Within r²SCAN, Y3Ge7 [C2/m] is found to have an average volume per atom of 21.0 A^3/atom. Within r2SCAN+rVV10, monoclinic KMoSbO₅ [P2₁/c, #14] is found to have an average volume per atom of 17.1 A^3/atom. MoO3 [C2/m] was studied in r2SCAN+rVV10, where its average volume per atom equals 13.4 A^3/atom. Experiment gives MoO3 (Pnma) a volume of 12.68 Å³/atom (293 K, diffraction). Within r²SCAN, MgIn3N4 [P-43m] is found to have an average volume per atom of 15.0 A^3/atom. Within rev-vdW-DF2, cubic NF₃ [P2₁3, #198] is found to have an average volume per atom of 15.5 A^3/atom. tetragonal RuBeGe [P4/nmm, #129] was studied in r²SCAN, where its average volume per atom equals 12.4 A^3/atom. orthorhombic SnGeS₂ [Pmc2₁, #26] was studied in r2SCANh, where its average volume per atom equals 23.7 A^3/atom. Within r²SCAN, Li2MgNb4O8 [P2/m] is found to have an average volume per atom of 10.3 A^3/atom. Within r2SCAN+U, triclinic Ca₃Y₉Al₁₈CrSiO₄₈ [P1, #1] is found to have an average volume per atom of 10.8 A^3/atom. Within r²SCAN, cubic NiGe₂ [Fm-3m, #225] is found to have an average volume per atom of 15.3 A^3/atom. trigonal In₂N [P-3m1, #164] was studied in r²SCAN, where its average volume per atom equals 19.9 A^3/atom. rhombohedral Ba₃Sr₂In₂Se₆ [R-3m, #166] was studied in r²SCAN, where its average volume per atom equals 32.9 A^3/atom. monoclinic LuCu₆Ta₇O₂₂ [C2, #5] was studied in r2SCAN+U, where its average volume per atom equals 12.1 A^3/atom. Within r²SCAN, tetragonal MgRu₂O₆ [P4₂/mnm, #136] is found to have an average volume per atom of 10.6 A^3/atom. hexagonal Li₄CoCuN₂ [P6/mmm, #191] was studied in r2SCAN+rVV10, where its average volume per atom equals 10.8 A^3/atom. Within r²SCAN, Hf3N4H [P4mm] is found to have an average volume per atom of 11.1 A^3/atom.